Computed values

When Si6C3Sn2Ge (Cm) is calculated with MACE-MPA-0 (machine-learned potential), the shear modulus (Hill average) is 36.46 GPa, the Young's modulus (Hill average) is 96.50 GPa, the highest zone-centre vibration of the computed cell is 614.6 cm⁻¹, the energy of mixing from Si2CSn and Si2CGe in the R3m structure is 0.881 meV/atom, the Poisson's ratio (Hill average) is 0.323 and the Vickers hardness (empirical estimate) is 5.506 GPa. When the (110) surface plane of zincblende SnC (F-43m) (H-terminated 10.7 Å slab) is calculated with PBE, the electron affinity is 3.04 eV. We ran PBEsol on the (11-20) surface plane of NiPd (R-3m) (9.4 Å slab) (remark: doubtful: it includes the strain energy of another functional's geometry) and found that its surface energy is 2.24 J/m². We ran r²SCAN+SOC on CdAgSb3 (I4mm) and found that its density of states within about 0.2 eV of the Fermi level is 0.394 states/eV per atom. When the (001) surface plane of Ni2GeSi (P2_1) (13.7 Å slab) is calculated with LDA, the work function is 4.78 eV. We ran HSE06@PBE on ferruccite (NaBF4) (Cmcm) and found that its calculated smallest direct gap is 10.85 eV. When a neutral boron vacancy defect (site 2 of 2) in β-MoB2 (R-3m) (calculated in a cell of 24 atoms) is calculated with PBEsol, the density of states within about 0.4 eV of the Fermi level is 0.303 states/eV per atom. We ran PBE on substitutional tin on the gallium site in GaIn3Br3 (Pm-3m) (substituted fraction x = 1/4) (remark: doubtful) and found that its density of states within about 0.4 eV of the Fermi level is 0.285 states/eV per atom. When the (11-20) surface plane of In2NP (P3m1) (3.9 Å slab) is calculated with PBE+D3, the calculated smallest direct gap is 1.651 eV. We ran LDA on the (11-20) surface plane of NiTiSi4 (R-3m) (3.6 Å slab) and found that its density of states within about 0.2 eV of the Fermi level is 0.488 states/eV per atom. When the (11-20) surface plane of Mo2W (P-3m1) (9.0 Å slab) is calculated with PET-OMAD-S (machine-learned potential), the surface energy is 3.15 J/m². When a 2D slab of WSSe (P-3m1) (2-layer slab) is calculated with PBE+D3(BJ), the electron affinity is 3.41 eV. We ran r2SCAN on Nb2Cd3P4 (P-43m) and found that its lattice constant a is 5.838 Å. We ran TPSS on omeiite (OsAs2) (Pnnm) and found that its calculated widest gap near the Fermi level is 0.674 eV and its calculated gap between filled and empty levels is 0.674 eV. When OsAs2 (Pnnm) is measured, the band gap is 0.9 eV (C18). When a 2D slab of MoWSe4 (C2/m) (1L) is calculated with HSEsol, the calculated smallest direct gap is 1.955 eV. Experiment gives bulk MoWSe4 (alloy, P63/mmc) a smallest direct gap of 1.6 eV (80 K, reflectance). When neutral antisite tellurium on the tantalum sublattice in TaZrSe2Te2 (P2/m) (calculated in a cell of 24 atoms) is calculated with PBE, the density of states within about 0.4 eV of the Fermi level is 0.435 states/eV per atom. We ran LDA on the (100) surface of B3As2Sb (Imm2) (3.5 Å film) and found that its surface energy is 1.26 J/m². When a 2D slab of Mo4S3Te5 (Pm) (2-layer slab) is calculated with PBE+D3(BJ), the mean distance to the nearest neighbour is 2.562 Å, the height between the outermost atoms is 23.33 Å and the mean spacing of the layers is 12.87 Å. We ran PBE on LiNaCs2H4O4 (Cm) and found that its calculated band gap is 2.88 eV. When the (110) surface of chalcopyrite AgAlSe2 (I-42d) (10.7 Å film) is calculated with PBE, the ionization potential is 5.77 eV. When the (010) surface plane of SnCoNa2O4 (C2/m) (4.7 Å slab) is calculated with r2SCAN, the largest spin moment on one atom is 2.541 μB. We ran PET-OMat-S (machine-learned potential) on Ba4SeS3 (Pm-3m) and found that its shear modulus (Hill average) is 23.28 GPa, its Young's modulus (Hill average) is 58.47 GPa, its highest zone-centre vibration of the computed cell is 160.7 cm⁻¹, its energy of mixing from BaS and BaSe in the Fm-3m structure is 9.454 meV/atom, its Poisson's ratio (Hill average) is 0.256 and its longitudinal speed of sound in a polycrystal is 4.041 km/s. When Al3GaIn2P6 (P31m) is calculated with PBE, the energy of formation is -0.44 eV per atom. When substitutional nitrogen on the oxygen site (next to 3 O, 2 Ta and 2 Y) in TaYO4 (P2_1) (substituted fraction x = 1/16) is calculated with PBEsol, the lattice constant a is 5.115 Å, the lattice constant b is 5.201 Å, the lattice constant c is 5.389 Å, the mean distance from the doped site to its 7 nearest neighbours is 2.335 Å and the change in volume per atom is 1.123 %. We ran r2SCAN on the (100) surface plane of Zr5CN4 (C2/m) (4.7 Å slab) and found that its work function is 4.02 eV. When substitutional tin on the arsenic site in Al2SbAs (P-4m2) (substituted fraction x = 1/8) is calculated with PBEsol (remark: doubtful), the substitution energy is 1.65 eV. When the (100) surface plane of orthorhombic ScLaO3 (Pnma) (11.5 Å slab) is calculated with MACE-MPA-0 (machine-learned potential), the surface energy is 1.03 J/m². We ran PBEsol on neutral antisite silicon on the nickel sublattice in NiCoGeSi (Pmn2_1) (calculated in a cell of 32 atoms) and found that its density of states within about 0.4 eV of the Fermi level is 0.362 states/eV per atom. We ran PBEsol on rocksalt HfC and found that its density is 12.96 g/cm³ and its mean distance from Hf to its 6 nearest neighbours is 2.303 Å. Measurements on HfC (Fm-3m) find a density of 12.2 g/cm³ (fcc, pyrolytic deposit). We ran LDA on the (11-20) surface plane of ZnGeN2 (R3m) (6.4 Å slab) and found that its ionization potential is 5.95 eV. When the (010) surface plane of SnS (Pnma) (6.0 Å slab) is calculated with PBE, the electron affinity is 4.19 eV. Experimentally, SnS (Pnma) has an electron affinity of 3.65 eV (single crystal, 300 K, XPS and IPES). When neutral interstitial fluorine in SnZrBa2O6 (P4/mmm) (calculated in a cell of 30 atoms) is calculated with PBE, the largest shift of a host atom is 1.701 Å.